Calculated properties

- AgSe (silver selenide) (space group I4/m, No. 87), -1.2% axial strain in the [001] direction: PET-OMAD-S (machine-learned potential) atomic volume 23 Å3/atom
- In2Ga2Bi2AsSb (space group C2): PBEsol+D3 DOS near E$_{F}$ (about ±0.2 eV) 0.055 states/eV per atom
- CaHfO$_{3}$ (calcium hafnium oxide) (space group P6$_{3}$/mmc, No. 194): HSE06 calculated lowest direct band-gap energy E$_{dir}$ 5.206 eV
- CaCdCu$_{4}$O$_{6}$ (calcium cadmium copper oxide) (space group Pmm2, No. 25), +0.5% (001) biaxial strain: r2SCAN reflectance at 589 nm 18.40 %, index of refraction at 589 nm 1.910, extinction coefficient at 589 nm 0.946, index of refraction at 193 nm 1.803, extinction coefficient at 193 nm 0.921
- intermetallic YPd$_{2}$Sn$_{2}$ (space group P4/nmm, No. 129): HSE06 calculated energy gap 0.0 eV
- C$_{6}$H$_{10}$Cl$_{4}$N$_{4}$Pt (space group P$\bar{1}$, No. 2), P = 1.5 GPa: r2SCAN+D3(BJ)-ATM calculated energy gap 2.6 eV
- Al$_{4}$Zr$_{2}$C$_{5}$ (aluminum zirconium carbide) (space group R$\bar{3}$m, No. 166), under uniaxial strain of +1.5% in the [1$\bar{1}$00] direction, other dimensions fixed: r2SCAN mean distance to the closest neighbouring atom 2.096 Å, minimum first-shell distance around Al 1.939 Å, d$_{max}$ from Al to its first coordination shell 2.158 Å
- intermetallic Mo$_{12}$Co$_{3}$Ir (space group Fm$\bar{3}$, No. 202): r2SCAN calculated energy gap 0.0 eV
- layered perovskite K$_{2}$SrTa$_{2}$O$_{7}$, -3% axial strain in the [110] direction: HSE06 average strain perpendicular to the loading direction 0.906 %
- In$_{2}$Al$_{4}$As$_{3}$P$_{3}$ (space group P3m1, No. 156), -1.5% (0001) biaxial strain: revPBE0 calculated lowest direct band-gap energy E$_{dir}$ 2.612 eV
- V$_{2}$AlC MAX phase (space group P6$_{3}$/mmc, No. 194), -1.6% (11$\bar{2}$0) biaxial strain: r2SCAN ε$_{⊥}$ (normal to the (11$\bar{2}$0) plane) 1.020 %
- intermetallic NbRu$_{2}$Ag (space group P4/mmm, No. 123): SCAN+rVV10 DOS near E$_{F}$ (about ±0.2 eV) 0.760 states/eV per atom, mean magnitude of the group velocity on the Fermi surface 4.037 10⁵ m/s
- L12 PuAl$_{3}$: PET-OMat-S (machine-learned potential) atomic volume 19 Å3/atom
- ordered In$_{0.875}$Al$_{0.125}$Sb (space group Amm2, No. 38): PET-OMat-S (machine-learned potential) (remark: without LO-TO splitting) maximum zone-center phonon frequency (no LO-TO splitting) 272 cm-1
- Ni2B (space group I4/mcm), +1% uniaxial strain along [001]: LDA (VWN) DOS near E$_{F}$ (about ±0.2 eV) 0.600 states/eV per atom
- LaSb (lanthanum antimonide) (space group P4/mmm, No. 123): SCAN (remark: doubtful) DOS near E$_{F}$ (about ±0.2 eV) 0.401 states/eV per atom, mean magnitude of the group velocity on the Fermi surface 3.749 10⁵ m/s
- intermetallic Ru$_{4}$NiCu$_{3}$Al$_{8}$ (space group Amm2, No. 38), +1% (010) biaxial strain: PET-OMat-S (machine-learned potential) atomic volume 13 Å3/atom
- Ge$_{2}$SnSiO$_{8}$ (space group Pmmm, No. 47): TPSS harmonic mean of the directional hole effective masses 1.448 mₑ
- Ti3Al (space group P63/mmc), +2.4% biaxial strain in the (10-10) plane: PBEsol elastic strain energy 12.58 meV per atom, average of the two in-plane principal stresses (tension taken as positive) 5.160 GPa
- bcc Cs: PBEsol atomic volume 108 Å3/atom; vs experimental value: volume = 111.66 Å³/atom (78 K, diffraction)
- BS (space group Fmm2, No. 42): r2SCAN+D4 atomic volume 14 Å3/atom
- PbHgTe2 (space group C2): OFR2 (remark: doubtful: it includes the strain energy of another functional's geometry) formation enthalpy -0.2 eV per atom
- C6H10N2O4 (space group Ibam), at 3 GPa: r2SCAN+D3(BJ) atomic volume 7 Å3/atom; vs experimental value: C6H10N2O4 (Ibam) at ambient pressure: volume = 8.17 Å³/atom (293 K, diffraction)
- In$_{7}$Te (indium telluride) (space group Fm$\bar{3}$m, No. 225), +0.8% axial strain in the [111] direction: PET-OMat-S (machine-learned potential) atomic volume 29 Å3/atom